{"compound": "monoclinic Cu2 Te3 Y1", "space_group": "#12", "method": "r²SCAN+rVV10", "magnetization M [μ_B/atom]": 0.0}
{"compound": "monoclinic Co2 O16 P5", "space_group": "#13", "method": "HSE06", "magnetization M [μ_B/atom]": 0.4}
{"compound": "rhombohedral As12 Ga15 P4 Sc1", "space_group": "#160", "method": "r²SCANh", "magnetization M [μ_B/atom]": 0.0}
{"compound": "tetragonal Hg1 Mg1 S4 Zn2", "space_group": "#121", "method": "r²SCANh", "magnetization M [μ_B/atom]": 0.0}
{"compound": "hexagonal Ge3 Si3 Y10", "space_group": "#189", "method": "r²SCAN", "magnetization M [μ_B/atom]": 0.0}
{"compound": "monoclinic Al3 Pd1", "space_group": "#11", "method": "r²SCAN", "magnetization M [μ_B/atom]": 0.0}
{"compound": "orthorhombic Ca1 Ge4 O12 Y2", "space_group": "#67", "method": "HSE06", "magnetization M [μ_B/atom]": 0.0}
{"compound": "rhombohedral In1 Mg3 Rh3", "space_group": "#166", "method": "r²SCAN", "magnetization M [μ_B/atom]": 0.0}
{"compound": "monoclinic Cl1 S6 Si1 Sm3", "space_group": "#4", "method": "r²SCAN", "remark": "4f moments left out", "magnetization M [μ_B/atom]": 0.0}
{"compound": "rhombohedral Bi2 Se4 Sn1", "space_group": "#166", "method": "vdW-DF3-opt2", "magnetization M [μ_B/atom]": 0.0}
{"compound": "monoclinic Ca1 Fe1 O6 Re1", "space_group": "#7", "method": "HSE06", "magnetization M [μ_B/atom]": 0.0}
{"compound": "NaSr9Fe5Mo5O30", "space_group": "I-4", "method": "r²SCAN+U", "magnetization M [μ_B/atom]": 0.4}
{"compound": "YAl", "space_group": "Cmcm", "method": "revTPSS", "magnetization M [μ_B/atom]": 0.0}
{"compound": "Mg36CoIr17", "space_group": "P4/mmm", "method": "r²SCAN", "magnetization M [μ_B/atom]": 0.0}
{"compound": "PdIn7As8S32", "space_group": "C2", "method": "r²SCAN+rVV10", "remark": "the magnetic order is undecided", "magnetization M [μ_B/atom]": 0.0}
{"compound": "rhombohedral Au1 Cs1 Zn2", "space_group": "#160", "method": "rev-vdW-DF2", "magnetization M [μ_B/atom]": 0.0}
{"compound": "rhombohedral Mo1 Pd3", "space_group": "#166", "method": "r²SCAN+rVV10", "magnetization M [μ_B/atom]": 0.0}
{"compound": "hexagonal La3 Ni3 Sn1", "space_group": "#176", "method": "r²SCAN", "magnetization M [μ_B/atom]": 0.0}
{"compound": "post-perovskite calcium iridate", "method": "r²SCAN", "remark": "the magnetic order is undecided", "magnetization M [μ_B/atom]": 0.0, "measured": "saturation moment per atom = 0.008 μB (polycrystal, 5 K, SQUID magnetometry)"}
{"compound": "tetragonal Al2 Ga1 Mn1", "space_group": "#139", "method": "r²SCAN", "magnetization M [μ_B/atom]": 0.0}
{"compound": "monoclinic Be3 K4 O5", "space_group": "#15", "method": "r²SCAN", "magnetization M [μ_B/atom]": 0.0}
{"compound": "rhombohedral Ga1 In1 O3", "space_group": "#148", "method": "r²SCAN", "magnetization M [μ_B/atom]": 0.0}
{"compound": "trigonal Cl2 La2 Sb1", "space_group": "#164", "method": "r²SCAN+rVV10", "magnetization M [μ_B/atom]": 0.0}
{"compound": "Ag4TeSe5", "space_group": "P-1", "method": "r²SCAN", "magnetization M [μ_B/atom]": 0.0}